Calculated properties

| crystal | symmetry | functional | remark | ΔE_f [eV atom⁻¹] | experiment |
|---|---|---|---|---|---|
| Zn2Ge3O8 | C2/m | r2SCAN+D3(BJ)-ATM | doubtful: it includes the strain energy of another functional's geometry | -1.78 | - |
| Ba2ScAsS5O | I4mm | rVV10 | doubtful: it includes the strain energy of another functional's geometry | -1.56 | - |
| cristobalite-type PNO | I212121 | GGA-PBEsol | - | -1.27 | PNO (alloy, I-42d): formation enthalpy -371.7 kJ/mol (298 K, high-temperature solution calorimetry in sodium molybdate melt) |
| TiNbCuAl3 intermetallic | R3m | LAK | doubtful: it includes the strain energy of another functional's geometry | -0.47 | - |
| magnesium cadmium zinc oxide (Mg2Cd3ZnO6) | C2 | HSE | - | -1.60 | - |
| MgPdCuSi | F-43m | SCAN | - | -0.38 | - |
| Co3PdMn4 intermetallic | Im-3m | HSE | doubtful | -0.21 | - |
| manganese rhodium boride (Mn2RhB2) | Cmmm | vdW-DF-cx | doubtful: it includes the strain energy of another functional's geometry | -0.35 | - |